Simulation summary

Calculations on Li$_2$S$_4$W in I-42m with rev-vdW-DF2 yield a calculated smallest direct gap of 2.054 eV. Calculations on Bi$_2$NiRuTi$_2$ in I-42d (keeping the Ti$_2$RuNiSb$_2$ lattice) with HSE12s yield a calculated smallest direct gap of 0.637 eV. With GW (G₀W₀@r2SCAN), we obtain for CdPb$_5$S$_3$Te$_3$ in P3m1 a calculated smallest direct gap of 0.744 eV and a median energy of the optical transitions of 2.869 eV. With DFT-LDA, we obtain for C$_3$H$_7$NO$_2$Se in P2$_1$2$_1$2$_1$ (keeping the C$_3$H$_7$NO$_2$S lattice) a calculated smallest direct gap of 4.060 eV. With HSEsol, we obtain for Br$_2$HTl in I4/mcm (shear strain of +1.5% between the [110] and [001] directions) a calculated smallest direct gap of 3.312 eV and a hole mass (harmonic mean over directions) of 0.593 m_e. Calculations on C22H8S6 in P-1 (at 1 GPa) with GW (G₀W₀@PBE) yield a calculated smallest direct gap of 1.998 eV. With mBJ, we obtain for Pb$_6$Se$_8$Si in F-43m a calculated smallest direct gap of 2.490 eV. With HSE06+D3(BJ), we obtain for arsenic monosulfide (AsS) in C2/c (under 3 GPa pressure) a calculated smallest direct gap of 1.836 eV and a hole mass (harmonic mean over directions) of 0.578 m_e. With DD-r2SCANH, we obtain for C$_3$H$_{20}$N$_4$Se$_{10}$ in Fmm2 a calculated smallest direct gap of 2.845 eV. Calculations on PbV2O6 in P-31m with r2SCAN0 yield a calculated smallest direct gap of 2.498 eV. In experiments on PbV2O6 (Pnma), the band gap is 2.6 eV. With MS2, we obtain for AgO$_2$Rb$_5$S in P4/mmm a calculated smallest direct gap of 1.752 eV. Calculations on SSeSnZn in P3m1 (+3% biaxial strain in (0001), no Poisson relaxation) with r2SCAN+rVV10 yield a calculated smallest direct gap of 0.987 eV.